Relaxed structures from a DFT study of Ge on Al's site in LaAlO3 (R-3c)

They can include metastable forms and reference structures, such as a clean host or a free molecule. Learned potentials proposed many of the starting structures, and made any amorphous part.

A periodic cell (Al15GeLa16O48, charge +1), relaxed in r2SCAN with forces of up to 0.25 eV/Å left:
80
Lattice="-5.3688 3.0997 8.7405 -5.3688 -3.0997 -8.7405 0 -6.1993 8.7405" pbc="T T T"
La -5.372 -3.101 -5.424
Al -2.686 -1.55 -4.369
O -5.216 -4.647 -3.279
O -6.784 -2.453 -3.277
O -4.101 -2.192 -3.273
Al -5.369 -3.1 -2.185
La -5.356 -6.155 -1.097
O -6.644 -4.001 -1.099
O -3.958 -3.756 -1.094
La -8.023 -1.577 -1.106
O -5.51 -1.554 -1.087
La -2.722 -1.564 -1.109
Al -2.685 -4.649 0.001
Al -5.37 0.001 0.002
Ge -0.003 -0.002 -0.002
O -5.179 -7.76 1.081
O -6.779 -5.565 1.084
O -4.097 -5.291 1.102
O -7.895 -3.097 1.092
La -5.365 -3.11 1.103
O -2.525 -3.083 1.081
O -9.499 -0.923 1.086
O -4.104 -0.906 1.096
O -6.796 -0.646 1.09
O -1.421 -0.605 1.092
Al -5.369 -6.188 2.193
Al -8.046 -1.557 2.194
Al -2.697 -1.555 2.196
O -6.635 -7.119 3.263
O -3.956 -6.842 3.283
O -5.531 -4.654 3.284
La -8.046 -4.644 3.276
La -2.697 -4.646 3.276
O -9.318 -2.462 3.278
O -3.955 -2.465 3.274
O -6.634 -2.191 3.279
O -1.266 -2.191 3.271
O -8.218 -0.004 3.272
La -5.37 -0.001 3.278
O -2.846 -0.008 3.287
Al -5.371 -3.101 4.369
Al -0.001 -3.1 4.372
Al -2.685 1.549 4.371
O -7.897 -6.192 5.455
La -5.375 -6.195 5.462
O -2.525 -6.194 5.466
O -9.474 -4.01 5.473
O -4.106 -4.007 5.46
O -6.787 -3.731 5.467
O -1.42 -3.739 5.467
O -5.209 -1.55 5.457
La -2.686 -1.556 5.463
La -8.048 -1.547 5.46
O -6.784 0.641 5.458
O -4.105 0.917 5.478
Al -8.041 -4.645 6.546
Al -2.697 -4.642 6.548
Al -5.371 -0.014 6.546
O -6.637 -5.296 7.645
La -5.367 -3.102 7.643
O -2.841 -3.102 7.648
O -6.638 -0.915 7.641
O -9.318 -5.591 7.653
O -3.944 -5.558 7.651
O -1.242 -5.27 7.658
O -8.21 -3.115 7.66
O -3.962 -0.639 7.656
O -5.559 1.554 7.661
Al -2.685 -1.55 8.742
La -8.006 -4.633 9.85
O -5.228 -4.645 9.832
La -2.724 -4.622 9.85
O -6.778 -2.439 9.836
O -4.096 -2.198 9.842
La -5.373 -0.041 9.846
Al -5.369 -3.1 10.928
O -6.64 -4.003 12.018
O -3.957 -3.745 12.024
O -5.525 -1.555 12.025
La -5.37 -3.104 14.176

A periodic cell (Al15GeLa16O48, charge -1), relaxed in r2SCAN:
80
Lattice="-5.3688 3.0997 8.7405 -5.3688 -3.0997 -8.7405 0 -6.1993 8.7405" pbc="T T T"
La -5.374 -3.101 -5.504
O -5.24 -4.651 -3.285
O -6.755 -2.43 -3.297
O -4.068 -2.225 -3.255
Al -5.369 -3.106 -2.196
La -5.366 -6.175 -1.087
O -6.661 -3.995 -1.124
O -3.978 -3.771 -1.088
La -8.028 -1.582 -1.077
O -5.513 -1.563 -1.098
La -2.721 -1.562 -1.083
Al -5.368 -0.005 -0.007
O -6.764 -5.608 1.014
O -2.482 -3.067 1.022
O -7.813 -3.173 1.146
La -5.368 -3.11 1.088
O -4.173 -0.938 1.125
O -6.809 -0.638 1.058
O -5.011 -7.606 1.202
O -4.068 -5.193 1.17
O -9.414 -1.139 1.172
O -1.608 -0.553 1.246
Al -5.358 -6.154 2.218
Al -8.015 -1.592 2.219
Al -2.734 -1.574 2.22
O -6.668 -7.171 3.195
O -3.937 -2.558 3.246
O -1.234 -2.197 3.241
O -8.261 0.026 3.229
La -8.089 -4.678 3.271
La -2.648 -4.673 3.276
O -5.635 -4.647 3.276
O -6.594 -2.131 3.292
La -5.376 0.032 3.268
O -3.972 -6.759 3.403
O -9.263 -2.506 3.353
O -2.936 -0.063 3.394
Al -5.371 -3.107 4.36
Al -8.051 1.544 4.368
Al -2.687 1.545 4.365
O -7.808 -6.147 5.337
O -6.764 0.55 5.338
O -4.148 -4.088 5.423
O -1.48 -3.709 5.38
O -5.106 -1.567 5.439
La -5.369 -6.244 5.463
O -2.468 -6.239 5.513
O -9.512 -4.026 5.498
O -6.806 -3.655 5.469
La -8.09 -1.543 5.453
La -2.656 -1.539 5.457
O -4.077 0.967 5.543
Al -7.994 -4.636 6.508
Al -2.738 -4.612 6.511
Al -5.382 -0.075 6.512
O -9.067 -5.657 7.515
O -6.68 -1.055 7.543
O -6.54 -5.265 7.591
O -1.37 -5.01 7.595
La -5.373 -3.106 7.643
O -2.954 -3.018 7.568
O -5.751 1.324 7.572
O -3.934 -5.576 7.667
O -8.26 -3.15 7.705
O -3.977 -0.609 7.714
Al -8.054 -1.562 8.733
Al -2.69 -1.557 8.734
Ge -5.371 3.093 8.728
La -8.021 -4.656 9.809
O -5.227 -4.654 9.834
La -2.708 -4.636 9.804
O -6.763 -2.441 9.822
La -5.376 -0.032 9.813
O -4.078 -2.219 9.859
Al -5.372 -3.109 10.93
O -6.67 -3.987 11.994
O -3.992 -3.781 12.038
O -5.502 -1.568 12.023
Al -5.372 -0.01 13.107
La -5.364 -3.11 14.251

A periodic cell (Al15GeLa16O48, atomic moments summing to 0.9 μB), relaxed in r2SCAN with forces of up to 0.25 eV/Å left:
80
Lattice="-5.3688 3.0997 8.7405 -5.3688 -3.0997 -8.7405 0 -6.1993 8.7405" pbc="T T T"
La -5.378 -3.106 -5.474
O -5.229 -4.65 -3.287
O -6.754 -2.436 -3.302
O -4.068 -2.222 -3.251
Al -5.371 -3.107 -2.194
La -5.369 -6.178 -1.099
O -6.67 -3.997 -1.131
O -3.987 -3.78 -1.082
La -8.022 -1.577 -1.089
O -5.508 -1.564 -1.094
La -2.72 -1.568 -1.092
Al -5.371 -0.007 -0.004
O -6.755 -5.588 1.028
O -2.495 -3.071 1.04
O -5.076 -7.669 1.133
O -7.842 -3.145 1.123
La -5.368 -3.108 1.103
O -9.437 -1.05 1.11
O -4.134 -0.923 1.102
O -6.795 -0.646 1.081
O -4.067 -5.237 1.156
O -1.517 -0.577 1.181
Al -5.364 -6.175 2.202
Al -8.03 -1.579 2.202
Al -2.715 -1.566 2.203
O -6.669 -7.152 3.203
O -3.951 -2.525 3.245
O -8.249 0.01 3.245
La -8.071 -4.662 3.282
O -5.6 -4.655 3.282
La -2.676 -4.664 3.279
O -9.296 -2.484 3.307
O -6.62 -2.159 3.297
O -1.257 -2.204 3.257
La -5.367 0.006 3.27
O -2.898 -0.048 3.35
O -3.984 -6.807 3.361
Al -5.37 -3.107 4.367
Al -8.055 1.542 4.365
Al -2.685 1.542 4.365
O -7.847 -6.167 5.384
O -4.12 -4.058 5.434
O -1.445 -3.729 5.426
La -8.064 -1.551 5.449
La -2.675 -1.553 5.45
O -6.757 0.595 5.373
La -5.38 -6.222 5.457
O -2.495 -6.226 5.489
O -9.486 -4.01 5.477
O -6.79 -3.69 5.486
O -5.142 -1.557 5.45
O -4.072 0.942 5.529
Al -8.027 -4.647 6.528
Al -2.71 -4.636 6.531
Al -5.376 -0.037 6.531
O -9.222 -5.637 7.553
O -3.946 -5.571 7.65
O -6.606 -5.291 7.627
O -1.305 -5.162 7.625
La -5.371 -3.106 7.628
O -2.897 -3.069 7.61
O -6.673 -0.978 7.574
O -5.663 1.455 7.602
O -8.244 -3.142 7.692
O -3.985 -0.626 7.704
Al -8.055 -1.557 8.736
Al -2.686 -1.557 8.737
Ge -5.371 3.093 8.739
La -8.015 -4.649 9.828
O -5.229 -4.649 9.825
La -2.718 -4.638 9.827
O -6.753 -2.434 9.812
La -5.369 -0.036 9.833
O -4.071 -2.22 9.862
Al -5.37 -3.108 10.925
O -6.672 -3.992 11.985
O -3.991 -3.779 12.038
O -5.514 -1.566 12.019
Al -5.371 -0.008 13.106
La -5.367 -3.104 14.205

A periodic cell (Al39GeLa40O120, charge +1), relaxed in r2SCAN:
200
Lattice="-2.6844 -4.6495 13.1107 8.0532 7.7492 8.7405 -13.4219 1.5498 4.3702" pbc="T T T"
Ge 0 0 0
La -5.374 -0.001 3.281
O -2.844 -0.005 3.275
La 0 -0.001 3.323
O -1.26 2.178 3.265
O 1.418 2.462 3.273
Al -2.685 1.548 4.37
Al -8.053 1.551 4.37
O -6.794 0.638 5.464
O -1.42 0.635 5.461
O -9.485 0.913 5.459
O -4.106 0.913 5.463
O 1.26 0.913 5.46
O -7.902 3.101 5.463
La -5.369 3.098 5.464
O -2.521 3.1 5.457
La -0.003 3.102 5.469
O 2.843 3.1 5.458
Al -10.722 -0.007 6.567
Al -5.369 0 6.556
Al 0 0 6.561
Al -2.685 4.649 6.556
Al 2.678 4.645 6.553
O -6.631 -0.915 7.648
O -1.262 -0.917 7.65
O -3.946 -0.64 7.648
O -10.905 1.549 7.639
O -5.528 1.547 7.649
La -2.686 1.549 7.646
O -0.161 1.548 7.649
O -9.318 3.736 7.643
O -3.947 3.732 7.643
O 1.419 3.736 7.645
O -6.631 4.01 7.648
O -1.264 4.012 7.649
O 4.103 4.007 7.646
La 5.323 6.181 7.633
O -9.311 -0.635 7.65
La -8.045 1.549 7.652
Al -8.053 -1.55 8.741
Al -2.684 -1.55 8.742
Al -10.739 3.1 8.739
Al -5.367 3.098 8.738
Al 0 3.1 8.74
O -1.424 -2.468 9.843
O -4.107 -2.188 9.839
O -13.262 0.003 9.829
La -10.734 -0.002 9.838
O -7.892 0 9.833
La -5.371 0.002 9.829
O -2.524 -0.001 9.836
La 0.004 0.008 9.829
O -9.475 2.187 9.829
O -4.104 2.186 9.83
O 1.266 2.189 9.831
O -6.789 2.462 9.835
O -1.419 2.462 9.834
La -8.055 4.645 9.829
O -5.203 4.647 9.828
La -2.68 4.644 9.825
O 0.159 4.649 9.832
La 2.679 4.643 9.834
O -1.421 6.839 9.836
O 3.952 6.835 9.833
O 1.265 7.11 9.832
O 6.628 7.145 9.83
Al -5.383 -3.093 10.915
Al -8.053 1.549 10.926
Al 2.685 1.55 10.926
Al -2.684 1.558 10.923
Al -5.368 6.182 10.914
Al 0.007 6.195 10.923
Al 5.355 6.189 10.937
O -3.924 -3.718 12.025
O -10.895 -1.551 12.02
O -5.527 -1.555 12.019
O -0.166 -1.56 12.026
La -13.417 -1.548 12.014
La -8.058 -1.545 12.015
La -2.677 -1.501 12.004
O -9.317 0.637 12.015
O -3.95 0.642 12.016
O 1.417 0.633 12.013
O -12 0.913 12.017
O -6.632 0.91 12.02
O -1.269 0.907 12.02
La -10.735 3.1 12.018
O -8.212 3.099 12.019
La -5.369 3.092 12.014
O -2.844 3.104 12.016
La 0.001 3.1 12.019
O 2.522 3.096 12.022
O -6.63 5.287 12.015
O -1.267 5.294 12.016
O 4.104 5.277 12.018
O -3.954 5.571 12.024
O 1.421 5.558 12.019
La -2.645 7.719 12.004
O -0.153 7.748 12.018
O -5.559 7.759 12.027
Al -10.736 0.003 13.11
Al -5.369 0 13.111
Al 0 0.001 13.112
Al -8.053 4.648 13.11
Al -2.684 4.649 13.111
Al 2.683 4.646 13.112
La -10.732 -3.098 14.2
O -7.9 -3.099 14.204
La -5.409 -3.069 14.218
O -2.494 -3.109 14.195
O -9.474 -0.909 14.203
O -4.099 -0.922 14.198
O -12.157 -0.629 14.203
O -6.786 -0.645 14.205
O -1.424 -0.638 14.206
La -8.052 1.55 14.203
O -5.209 1.545 14.206
La 2.682 1.549 14.204
O -10.575 1.554 14.2
La -2.685 1.557 14.207
O 0.159 1.551 14.202
O -6.784 3.742 14.202
O -1.421 3.739 14.201
O 3.946 3.736 14.205
O -9.47 4.017 14.209
O -4.103 4.007 14.206
O 1.264 4.013 14.207
O -7.887 6.21 14.196
La -5.374 6.151 14.217
O -2.527 6.204 14.203
La 0.005 6.194 14.207
O 2.842 6.2 14.202
La 5.364 6.197 14.209
O -4.129 8.368 14.197
Al -13.407 -1.54 15.284
Al -8.06 -1.546 15.299
Al -2.686 -1.533 15.308
Al -5.369 3.092 15.299
Al 0 3.1 15.296
O -14.681 -2.495 16.391
O -9.318 -2.461 16.389
O -12.005 -2.187 16.388
O -6.632 -2.19 16.386
La -10.732 0.007 16.387
O -8.212 0 16.39
La -5.374 0.005 16.396
O -2.85 0.002 16.394
La 0 0.004 16.39
O -6.634 2.187 16.387
O -1.265 2.188 16.387
O -9.319 2.46 16.391
O -3.949 2.463 16.392
O 1.422 2.462 16.393
La -8.057 4.641 16.392
La -2.682 4.647 16.393
O -0.161 4.649 16.389
O 5.209 4.646 16.393
O -5.529 4.65 16.385
La 2.68 4.65 16.384
O -3.946 6.837 16.382
O -6.629 7.117 16.379
Al -8.053 1.549 17.482
Al 2.686 1.549 17.483
Al -2.687 1.551 17.483
Al -5.369 6.199 17.479
La -13.376 -1.532 18.588
O -12.156 0.643 18.575
O -6.79 0.636 18.573
O -1.422 0.639 18.573
O -9.472 0.914 18.577
O -4.106 0.916 18.579
O 1.264 0.913 18.579
O -7.892 3.101 18.573
La -5.367 3.099 18.577
O -2.525 3.102 18.573
La -0.008 3.1 18.57
O 2.852 3.1 18.582
O -4.107 5.288 18.573
O 1.258 5.285 18.572
O -6.791 5.566 18.572
O -1.422 5.564 18.574
Al -10.731 0.004 19.669
Al -8.053 4.649 19.66
Al -2.684 4.649 19.666
O -10.896 1.549 20.763
La -8.051 1.547 20.753
O -5.532 1.549 20.765
O -0.151 1.548 20.759
La -2.684 1.55 20.758
O -9.314 3.736 20.761
O -3.947 3.736 20.759
O 1.432 3.736 20.763
O -6.633 4.014 20.761
O -1.259 4.011 20.757
Al -5.368 3.101 21.852
Al 0 3.098 21.852
O -9.472 2.186 22.948
La -8.053 4.65 22.9
O -5.209 4.654 22.946
O -6.794 2.472 22.956

A periodic cell (Al15GeLa16O48, charge +1), relaxed in HSE06 with forces of up to 0.11 eV/Å left:
80
Lattice="-5.3688 3.0997 8.7405 -5.3688 -3.0997 -8.7405 0 -6.1993 8.7405" pbc="T T T"
Ge -5.369 -3.1 -8.738
La -5.367 -3.101 -5.421
Al -2.685 -1.55 -4.369
O -5.189 -4.643 -3.286
O -6.795 -2.471 -3.277
O -4.11 -2.166 -3.267
Al -5.369 -3.101 -2.187
La -5.362 -6.152 -1.105
O -6.636 -4.021 -1.103
O -3.95 -3.739 -1.092
La -8.02 -1.579 -1.105
O -5.535 -1.559 -1.085
La -2.729 -1.566 -1.104
Al -2.685 -4.65 0.001
Al -5.369 0 0
O -5.154 -7.761 1.071
O -6.789 -5.583 1.085
O -4.111 -5.265 1.106
O -7.873 -3.092 1.089
La -5.371 -3.101 1.109
O -2.502 -3.081 1.077
O -9.514 -0.941 1.081
O -4.112 -0.921 1.098
O -6.806 -0.617 1.094
O -1.424 -0.574 1.092
Al -5.371 -6.188 2.195
Al -8.042 -1.556 2.195
Al -2.696 -1.557 2.195
O -6.626 -7.144 3.258
O -3.945 -6.825 3.279
O -5.559 -4.655 3.289
La -8.046 -4.643 3.282
La -2.695 -4.649 3.284
O -9.309 -2.487 3.267
O -3.942 -2.493 3.27
O -6.621 -2.17 3.282
O -1.253 -2.17 3.269
O -8.242 -0.006 3.276
La -5.365 -0.005 3.286
O -2.868 -0.01 3.286
Al -5.369 -3.099 4.372
Al 0 -3.1 4.371
Al -2.686 1.55 4.371
O -7.87 -6.188 5.455
La -5.372 -6.192 5.458
O -2.495 -6.194 5.467
O -9.486 -4.031 5.472
O -4.117 -4.028 5.463
O -6.797 -3.706 5.472
O -1.429 -3.716 5.473
La -8.049 -1.55 5.458
La -2.688 -1.557 5.458
O -5.18 -1.543 5.456
O -6.795 0.623 5.463
O -4.113 0.943 5.485
Al -8.044 -4.643 6.547
Al -2.695 -4.644 6.549
Al -5.369 -0.01 6.549
O -3.932 -5.584 7.648
O -6.627 -5.279 7.644
La -5.37 -3.1 7.637
O -6.629 -0.936 7.635
O -9.318 -5.624 7.651
O -1.223 -5.261 7.663
O -8.24 -3.118 7.664
O -2.868 -3.107 7.652
O -3.95 -0.618 7.658
O -5.586 1.563 7.674
Al -2.685 -1.55 8.742
La -8.01 -4.635 9.844
O -5.204 -4.642 9.827
La -2.723 -4.618 9.844
O -6.79 -2.46 9.835
O -4.104 -2.176 9.846
La -5.381 -0.046 9.845
Al -5.37 -3.1 10.928
O -6.63 -4.033 12.009
O -3.943 -3.728 12.018
O -5.549 -1.558 12.027
La -5.37 -3.106 14.164

A periodic cell (Al15GeLa16O48, charge -1), relaxed in HSE06:
80
Lattice="-5.3688 3.0997 8.7405 -5.3688 -3.0997 -8.7405 0 -6.1993 8.7405" pbc="T T T"
La -5.375 -3.104 -5.507
O -5.212 -4.647 -3.288
O -6.766 -2.451 -3.297
O -4.079 -2.199 -3.249
Al -5.369 -3.107 -2.196
La -5.368 -6.17 -1.087
O -6.651 -4.018 -1.129
O -3.968 -3.753 -1.088
La -8.026 -1.584 -1.076
O -5.537 -1.567 -1.095
La -2.729 -1.567 -1.081
Al -5.366 -0.005 -0.007
O -6.776 -5.623 1.014
O -2.461 -3.067 1.021
O -7.79 -3.17 1.14
La -5.366 -3.109 1.102
O -4.185 -0.958 1.127
O -6.815 -0.615 1.063
O -4.998 -7.602 1.194
O -4.077 -5.171 1.176
O -9.422 -1.155 1.17
O -1.616 -0.537 1.247
Al -5.36 -6.158 2.216
Al -8.018 -1.592 2.216
Al -2.731 -1.571 2.219
O -6.661 -7.196 3.194
O -3.928 -2.574 3.245
O -1.222 -2.176 3.243
O -8.284 0.023 3.235
La -8.085 -4.678 3.274
O -5.65 -4.651 3.279
La -2.652 -4.667 3.282
O -6.587 -2.115 3.292
La -5.379 0.028 3.273
O -3.962 -6.74 3.404
O -9.25 -2.532 3.353
O -2.958 -0.067 3.402
Al -5.37 -3.107 4.362
Al -8.052 1.544 4.367
Al -2.688 1.544 4.366
O -7.783 -6.144 5.328
O -6.777 0.529 5.332
O -4.153 -4.1 5.427
O -1.491 -3.684 5.379
O -5.091 -1.56 5.439
La -8.088 -1.547 5.447
La -5.362 -6.238 5.458
O -2.444 -6.236 5.506
O -9.522 -4.045 5.495
O -6.815 -3.638 5.475
La -2.657 -1.538 5.455
O -4.086 0.988 5.546
Al -7.997 -4.64 6.512
Al -2.731 -4.613 6.515
Al -5.387 -0.068 6.516
O -9.066 -5.675 7.51
O -6.675 -1.075 7.539
O -6.528 -5.249 7.592
O -1.357 -5.005 7.594
La -5.375 -3.107 7.634
O -2.973 -3.019 7.572
O -5.766 1.326 7.576
O -3.924 -5.599 7.662
O -8.282 -3.151 7.708
O -3.968 -0.59 7.712
Al -8.056 -1.563 8.734
Al -2.691 -1.555 8.733
Ge -5.37 3.091 8.738
La -8.017 -4.655 9.804
O -5.201 -4.649 9.832
La -2.708 -4.632 9.799
O -6.775 -2.462 9.822
La -5.377 -0.037 9.811
O -4.089 -2.193 9.864
Al -5.372 -3.107 10.931
O -6.66 -4.014 11.985
O -3.979 -3.761 12.036
O -5.53 -1.57 12.025
Al -5.371 -0.009 13.106
La -5.362 -3.11 14.252

A periodic cell (Al15GeLa16O48, net moment 1 μB), relaxed in HSE06 with forces of up to 0.12 eV/Å left:
80
Lattice="-5.3688 3.0997 8.7405 -5.3688 -3.0997 -8.7405 0 -6.1993 8.7405" pbc="T T T"
La -5.374 -3.104 -5.465
O -5.198 -4.645 -3.292
O -6.765 -2.455 -3.302
O -4.081 -2.192 -3.247
Al -5.37 -3.107 -2.193
La -5.365 -6.165 -1.099
O -6.659 -4.021 -1.134
O -3.974 -3.757 -1.08
La -8.027 -1.586 -1.092
O -5.544 -1.567 -1.092
La -2.736 -1.57 -1.092
Al -5.37 -0.008 -0.004
O -6.767 -5.604 1.03
O -2.471 -3.072 1.039
O -5.056 -7.666 1.127
O -7.819 -3.14 1.118
La -5.365 -3.107 1.104
O -9.447 -1.068 1.111
O -4.145 -0.938 1.107
O -6.804 -0.619 1.086
O -4.077 -5.212 1.164
O -1.526 -0.556 1.187
Al -5.365 -6.177 2.201
Al -8.03 -1.577 2.202
Al -2.713 -1.568 2.203
O -6.658 -7.177 3.205
O -3.942 -2.545 3.244
La -8.069 -4.665 3.28
O -5.622 -4.659 3.285
La -2.672 -4.662 3.285
O -9.288 -2.513 3.297
O -1.245 -2.18 3.261
O -6.612 -2.142 3.298
O -8.275 0.007 3.25
La -5.376 0.004 3.278
O -2.923 -0.049 3.35
O -3.968 -6.787 3.355
Al -5.371 -3.107 4.365
Al -8.055 1.543 4.366
Al -2.687 1.542 4.367
O -7.816 -6.165 5.382
O -4.13 -4.07 5.434
O -1.452 -3.702 5.435
La -8.068 -1.552 5.449
O -5.119 -1.556 5.446
O -6.773 0.573 5.377
La -5.363 -6.218 5.456
O -2.464 -6.221 5.483
O -9.495 -4.034 5.471
O -6.799 -3.669 5.488
La -2.669 -1.55 5.453
O -4.084 0.962 5.528
Al -8.027 -4.646 6.529
Al -2.711 -4.636 6.53
Al -5.377 -0.038 6.531
O -9.214 -5.658 7.546
O -3.938 -5.594 7.646
O -6.595 -5.275 7.626
O -1.295 -5.147 7.622
La -5.378 -3.105 7.629
O -2.925 -3.073 7.614
O -6.665 -1.003 7.569
O -5.687 1.45 7.606
O -8.271 -3.143 7.693
O -3.974 -0.61 7.702
Al -8.055 -1.558 8.736
Al -2.686 -1.557 8.736
Ge -5.371 3.092 8.736
La -8.008 -4.645 9.823
O -5.199 -4.647 9.825
La -2.715 -4.627 9.822
O -6.768 -2.457 9.814
La -5.378 -0.049 9.83
O -4.082 -2.192 9.867
Al -5.371 -3.107 10.925
O -6.661 -4.023 11.978
O -3.975 -3.759 12.033
O -5.542 -1.568 12.024
Al -5.37 -0.007 13.107
La -5.365 -3.112 14.197

A periodic cell (Al15GeLa16O48, charge +1), relaxed in DD-RSH-CAM:
80
Lattice="-5.3688 3.0997 8.7405 -5.3688 -3.0997 -8.7405 0 -6.1993 8.7405" pbc="T T T"
La -5.367 -3.098 -5.423
Al -2.686 -1.55 -4.369
O -5.199 -4.643 -3.284
O -6.792 -2.464 -3.277
O -4.105 -2.175 -3.268
Al -5.369 -3.1 -2.186
La -5.359 -6.153 -1.105
O -6.639 -4.016 -1.102
O -3.953 -3.746 -1.093
La -8.017 -1.577 -1.104
O -5.527 -1.557 -1.085
La -2.727 -1.565 -1.104
Al -2.685 -4.65 0.001
Al -5.37 0 0.001
Ge -0.001 0 0
O -5.164 -7.762 1.071
O -6.785 -5.576 1.085
O -4.106 -5.273 1.107
O -7.881 -3.092 1.089
La -5.37 -3.102 1.104
O -2.51 -3.08 1.078
O -9.511 -0.932 1.08
O -4.108 -0.915 1.098
O -6.803 -0.626 1.095
O -1.417 -0.584 1.092
Al -5.371 -6.185 2.197
Al -8.041 -1.558 2.197
Al -2.699 -1.559 2.198
O -6.629 -7.135 3.258
O -3.949 -6.83 3.279
O -5.55 -4.654 3.288
La -8.05 -4.642 3.283
La -2.69 -4.649 3.283
O -9.314 -2.477 3.269
O -3.948 -2.487 3.271
O -6.624 -2.178 3.281
O -1.258 -2.176 3.269
O -8.233 -0.008 3.277
La -5.365 -0.004 3.284
O -2.86 -0.012 3.288
Al -5.37 -3.1 4.371
Al -0.001 -3.1 4.371
Al -2.685 1.55 4.371
O -7.879 -6.188 5.455
La -5.374 -6.196 5.459
O -2.506 -6.192 5.466
O -9.481 -4.023 5.473
O -4.116 -4.022 5.461
O -6.791 -3.712 5.471
O -1.425 -3.723 5.474
La -8.049 -1.552 5.46
La -2.689 -1.559 5.46
O -5.188 -1.546 5.454
O -6.79 0.631 5.463
O -4.11 0.935 5.484
Al -8.04 -4.641 6.544
Al -2.7 -4.642 6.545
Al -5.369 -0.016 6.545
O -3.937 -5.574 7.647
O -6.632 -5.284 7.644
La -5.369 -3.097 7.638
O -6.633 -0.927 7.636
O -9.322 -5.616 7.651
O -1.229 -5.267 7.662
O -8.229 -3.12 7.665
O -2.857 -3.108 7.653
O -3.955 -0.624 7.657
O -5.575 1.562 7.671
Al -2.685 -1.55 8.741
La -8.012 -4.635 9.847
O -5.212 -4.642 9.827
La -2.722 -4.623 9.847
O -6.787 -2.455 9.835
O -4.1 -2.184 9.845
La -5.379 -0.047 9.847
Al -5.37 -3.099 10.928
O -6.634 -4.025 12.01
O -3.948 -3.736 12.02
O -5.54 -1.557 12.027
La -5.371 -3.101 14.165

A periodic cell (Al15GeLa16O48, charge -1), relaxed in DD-RSH-CAM:
80
Lattice="-5.3688 3.0997 8.7405 -5.3688 -3.0997 -8.7405 0 -6.1993 8.7405" pbc="T T T"
La -5.375 -3.1 -5.495
O -5.213 -4.646 -3.286
O -6.764 -2.451 -3.296
O -4.079 -2.201 -3.248
Al -5.369 -3.107 -2.193
La -5.367 -6.169 -1.088
O -6.651 -4.017 -1.129
O -3.968 -3.752 -1.087
La -8.026 -1.583 -1.079
O -5.537 -1.566 -1.096
La -2.725 -1.564 -1.082
Al -5.367 -0.005 -0.007
O -6.778 -5.619 1.018
O -2.465 -3.072 1.025
O -7.797 -3.166 1.134
La -5.367 -3.111 1.096
O -4.179 -0.954 1.121
O -6.813 -0.615 1.065
O -5.007 -7.601 1.199
O -4.076 -5.181 1.168
O -9.418 -1.148 1.175
O -1.613 -0.546 1.249
Al -5.358 -6.158 2.217
Al -8.019 -1.592 2.217
Al -2.731 -1.57 2.219
O -6.662 -7.188 3.199
O -3.932 -2.566 3.246
O -1.225 -2.179 3.247
O -8.281 0.021 3.239
La -8.084 -4.675 3.274
O -5.64 -4.651 3.278
La -2.651 -4.669 3.28
O -9.258 -2.527 3.349
O -6.591 -2.123 3.29
La -5.376 0.029 3.272
O -3.961 -6.75 3.398
O -2.95 -0.061 3.395
Al -5.371 -3.107 4.36
Al -8.052 1.543 4.366
Al -2.687 1.545 4.366
O -7.789 -6.149 5.334
O -6.778 0.537 5.337
O -4.152 -4.092 5.428
O -1.485 -3.687 5.383
O -5.099 -1.564 5.44
La -5.364 -6.24 5.459
O -2.451 -6.235 5.501
O -9.519 -4.042 5.49
O -6.809 -3.647 5.473
La -8.087 -1.548 5.451
La -2.659 -1.54 5.457
O -4.084 0.982 5.539
Al -7.996 -4.64 6.51
Al -2.733 -4.611 6.513
Al -5.386 -0.071 6.514
O -9.064 -5.665 7.505
O -6.674 -1.067 7.549
O -6.534 -5.251 7.599
O -1.365 -5.007 7.585
La -5.376 -3.103 7.638
O -2.968 -3.024 7.582
O -5.758 1.322 7.566
O -3.93 -5.596 7.661
O -8.278 -3.147 7.704
O -3.966 -0.597 7.709
Al -8.055 -1.563 8.733
Al -2.69 -1.555 8.733
Ge -5.37 3.092 8.742
La -8.019 -4.653 9.804
O -5.202 -4.65 9.832
La -2.709 -4.633 9.801
O -6.775 -2.463 9.822
La -5.379 -0.042 9.811
O -4.088 -2.196 9.865
Al -5.372 -3.108 10.93
O -6.661 -4.013 11.983
O -3.979 -3.76 12.035
O -5.528 -1.571 12.024
Al -5.372 -0.01 13.106
La -5.364 -3.112 14.252
